Calculated properties

Q: What does MACE-MPA-0 (machine-learned potential) give for Mg2ZrSnO6 [Fm-3m] (remark: without LO-TO splitting)?
A: The highest Γ-point phonon frequency is 872 1/cm.

Task: estimate the EDIP (force field) result for 33R-carborundum [No. 160] (uniaxial strain ∥ [1-100]: -1%).
Answer: cell volume per atom 10.3 Å^3/atom
Experimentally, unstrained SiC (P3m1) has a volume of 10.33 Å³/atom (diffraction).

Q: What does DFT-PBE give for CdZn<sub>2</sub>Se<sub>3</sub> [No. 9]?
A: The ΔE relative to the Imm2 configuration is -0.258 meV atom⁻¹.

Q: What does MACE-MPA-0 (machine-learned potential) give for ordered ScGa<sub>0.5</sub>Al<sub>0.5</sub>O<sub>3</sub> [No. 146] (remark: without LO-TO splitting)?
A: The highest Γ-point phonon frequency is 652 1/cm.

Q: What does DFT-PBEsol give for zinc monoxide [No. 186]?
A: The calculated energy band gap is 0.63 eV.
As measured, ZnO (phase not stated) has a band gap of 3.37 eV (bulk literature value).

Q: What does MACE-MPA-0 (machine-learned potential) give for NiCuAl2 [P4/mmm] (-4.5% biaxial strain in the (110) plane)?
A: The lowest optical-branch frequency at the BZ center (negative for an imaginary mode) is 131.1 1/cm.

Task: estimate the DFT-PBE result for CuAu-ordered In<sub>0.5</sub>Ga<sub>0.5</sub>P [No. 115].
Answer: arithmetic mean of the Voigt and Reuss shear moduli 39.15 GPa, polycrystalline Young's modulus (Hill) 98.24 GPa, elastic stiffness coefficient c<sub>11</sub> 125.6 GPa, elastic stiffness coefficient c<sub>12</sub> 24.40 GPa and elastic stiffness coefficient c<sub>13</sub> 49.04 GPa

Q: What does DFT-PBEsol give for B2 cobalt monoaluminide [No. 221]?
A: The unit cell dimension a is 2.823 Å, the crystallographic density D<sub>x</sub> is 6.345 g/cm3 and the average nearest-neighbor distance is 2.444 Å.
When it is measured, a = 2.854 Å (β) and the density is 6.14 g/cm³ (B2, from lattice parameters).

Task: estimate the DFT (LDA) result for HfWB<sub>2</sub> [No. 38].
Answer: cell volume per atom 11.0 Å^3/atom

Q: What does DFT-PBE give for elemental ruthenium?
A: The electronic density of states near the Fermi level (within about 0.2 eV) is 0.770 states/eV per atom, the average v<sub>F</sub> is 7.001 10⁵ m/s, the arithmetic mean of the Voigt and Reuss shear moduli is 191.8 GPa, the polycrystalline Young's modulus (Hill) is 478.2 GPa, the elastic stiffness coefficient c<sub>11</sub> is 562.7 GPa and the elastic stiffness coefficient c<sub>12</sub> is 187.4 GPa.
As measured, it has a shear modulus of 173 GPa (hcp, 298 K, annealed), a Young's modulus of 414 GPa (static), a C11 of 562.6 GPa (hcp) and a C12 of 187.3 GPa (hcp, single crystal, 173 K).

Q: What does GLLB-SC give for CsKH<sub>6</sub>SnO<sub>6</sub> [No. 146] (+3% biaxial strain in (0001), no Poisson relaxation)?
A: The average electron effective mass is 0.53 mₑ.

Task: estimate the GW (G0W0@PBE) result for cubic perovskite lanthanum aluminium oxide ((001)-plane biaxial strain: +1.6%).
Answer: calculated minimum direct band gap 4.562 eV
When unstrained LaAlO3 (R-3c) is measured, the band gap is 5.6 eV (single crystal, optical measurement).

Q: What does DFT-PBE give for TaTiO<sub>4</sub> [No. 65] ((100)-plane biaxial strain: +0.75%)?
A: The unit cell dimension a is 6.659 Å, the b-axis length is 6.865 Å, the c lattice constant is 3.045 Å, the crystallographic density D<sub>x</sub> is 6.986 g/cm3, the average nearest-neighbor distance is 2.021 Å and the smallest first-neighbour distance of tantalum is 2.011 Å.

Q: What does MEAM (force field) give for Co<sub>5</sub>Cu [No. 164] ((0001)-plane biaxial strain: -0.8%)?
A: The cell volume per atom is 11.1 Å^3/atom.

Q: What does SevenNet-l3i5 (machine-learned potential) give for MgHgSe2 [R3m]?
A: The enthalpy of formation is -0.70 eV atom⁻¹.

Q: What does DFT-PBE give for ordered Na<sub>1.5</sub>Li<sub>1.5</sub>As [No. 156]?
A: The enthalpy of formation is -0.50 eV atom⁻¹.

Task: estimate the GW (G0W0@PBE) result for CsAuSe [Cmcm] (+3.6% uniaxial strain along [100]).
Answer: calculated minimum direct band gap 3.251 eV

Task: estimate the DFT-PBE result for Si<sub>2</sub>GeO<sub>6</sub> [No. 5] (-3% biaxial strain in (001), no Poisson relaxation).
Answer: average electron effective mass 0.52 mₑ

Q: What does GFN1-xTB (tight binding) give for CoNi<sub>3</sub>Si<sub>4</sub> [No. 6] (uniaxial strain ∥ [010]: +3%) (remark: doubtful: it relaxed to a cell whose proportions differ from the given one's by over 8%)?
A: The E(ε) − E(0) is 2.461 meV atom⁻¹ and the uniaxial stress (+ tensile, − compressive) is 1.996 GPa.

Task: estimate the TASK result for rock-salt AgCl [Fm-3m] (-0.5% biaxial strain in the (001) plane).
Answer: average electron effective mass 0.30 mₑ
When unstrained AgCl (Fm-3m) is measured, the electron mass is 0.43 m_e (polaron).

Q: What does DFT-PBE give for double perovskite Ca<sub>2</sub>TiSiO<sub>6</sub> (uniaxial strain ∥ [001]: +1.2%)?
A: The E(ε) − E(0) is 1.137 meV atom⁻¹ and the uniaxial stress (+ tensile, − compressive) is 3.054 GPa.

Q: What does DFT-PBE give for NaLaZr<sub>2</sub>O<sub>6</sub> [No. 123] (remark: doubtful: it includes the strain energy of another functional's geometry)?
A: The enthalpy of formation is -3.16 eV atom⁻¹.

Task: estimate the CHGNet 0.3.0 (machine-learned potential) result for Ni15Al4Ge [P4/mmm].
Answer: cell volume per atom 11.3 Å^3/atom

Q: What does WC give for gallium sesquioxide [No. 206]?
A: The calculated energy band gap is 2.11 eV.
When Ga2O3 (β, C2/m) is measured, the band gap is 4.8 eV (298 K).

Q: What does DFT (LDA) give for TiSn3S8 [R-3m] (+2% uniaxial strain along [11-20])?
A: The E(ε) − E(0) is 1.709 meV atom⁻¹ and the uniaxial stress (+ tensile, − compressive) is 1.246 GPa.

Task: estimate the DFT-HSE06 result for MgMnO<sub>3</sub> [No. 148] (remark: not the ground state).
Answer: calculated energy band gap 3.79 eV

Q: What does DFT-PBEsol give for HfVO4 [Cmmm] (+0.75% uniaxial strain along [001])?
A: The net magnetization is 0.17 μB/atom.

Task: estimate the PW91 result for LaAgOS [P3m1] (-1.6% biaxial strain in the (0001) plane) (remark: doubtful: the gap is so narrow that the bands may be crossed or inverted).
Answer: calculated energy band gap 0.13 eV

Task: estimate the GFN1-xTB (tight binding) result for ordered GaP<sub>0.75</sub>Sb<sub>0.25</sub> [No. 38].
Answer: cell volume per atom 23.9 Å^3/atom

Q: What does DFT-PBE give for ScPd<sub>2</sub>In [No. 225] (fixed ScAg<sub>2</sub>In cell)?
A: The bulk modulus B is 72 GPa.

Q: What does RPBE give for niobium(IV) oxide [No. 141] (-1.5% biaxial strain in (001), no Poisson relaxation)?
A: The electronic density of states near the Fermi level (within about 0.2 eV) is 0.238 states/eV per atom, the E(ε) − E(0) is 11.06 meV atom⁻¹ and the avg. in-plane stress (+ = tension) is -10.65 GPa.

Q: What does DFT-PBE give for rubidium tetrachloroplatinate(II) [No. 123]?
A: The lowest optical-branch frequency at the BZ center (negative for an imaginary mode) is 56.80 1/cm.